DFT results

According to DFT (PBEsol), BaSrHf₂O₆ (P4/mmm) has a volume of 14 Å³/atom.
According to DFT (PBEsol), Ta₃Nb₂C₅ (C2/m) ((010) biaxial strain, ε = +2.4%) has a volume of 11 Å³/atom.
According to DFT (PBE), Co2Ir2NiCu3 (P1) (-0.8% biaxial strain in the (001) plane) has a volume of 12 Å³/atom.
Experimentally, PtSb2 (Pa-3) has a volume of 22.28 Å³/atom (diffraction). At the optB88-vdW level, pyrite-type PtSb₂ (Pa3̄) shows a volume of 24 Å³/atom.
At the DFT (PBEsol) level, InGaAlSb₃ (Pmm2) shows a volume of 31 Å³/atom.
At the PET-OMat-S (machine-learned potential) level, MgBi₂TiS₆ (R3) shows a volume of 23 Å³/atom.
Experiment gives Cs2SnCl6 (Fm-3m) a volume of 30.78 Å³/atom (diffraction). At the r2SCAN meta-GGA level, vacancy-ordered double perovskite Cs₂SnCl₆ (Fm3̄m) shows a volume of 32 Å³/atom.
When YTaO4 (P2/c) at ambient pressure is measured, the volume is 12.25 Å³/atom (diffraction). According to DFT (PBEsol), YTaO4 (P-4m2) (at 4.5 GPa) has a volume of 11 Å³/atom.